monoclinic AsSeI [P2_1/m, monoclinic] by rev-vdW-DF2 -> ΔH_f -0.4 eV atom⁻¹
rhombohedral CuAlTe2 [R3m, rhombohedral] by DFT (PBEsol) -> ΔH_f -0.2 eV atom⁻¹
cubic TiCo4Au [F-43m, cubic] by DFT (PBEsol) (remark: doubtful) -> total magnetic moment per atom 0.8 μB per atom
stannite-type Ag2ZnGeSe4 by DFT (PBEsol) -> ΔH_f -0.3 eV atom⁻¹
Ba2IrAgC [P4/mmm] by SOGGA -> atomic volume 25 Å3/atom
HfZrCuZn [P4mm] by PET-OMat-S (machine-learned potential) -> ΔH_f -0.2 eV atom⁻¹
trigonal CaZn7S5Se3 [P3m1, trigonal] by r2SCAN meta-GGA -> hole effective mass (harmonic mean over directions) 0.465 mₑ
delafossite PdCoO2 [R-3m, rhombohedral], +0.5% uniaxial strain along [0001] by DFT (PBEsol) (remark: doubtful: two programs disagree under PBEsol) -> unscreened plasma frequency along c 0.368 eV, out-of-plane (c-axis) ρλ product 1594 10⁻¹⁶ Ω m²; vs experiment: PdCoO2 (R-3m): plasma energy = 0.285 eV (along c, at room temperature, from a fit to reflectance spectra, on a single crystal)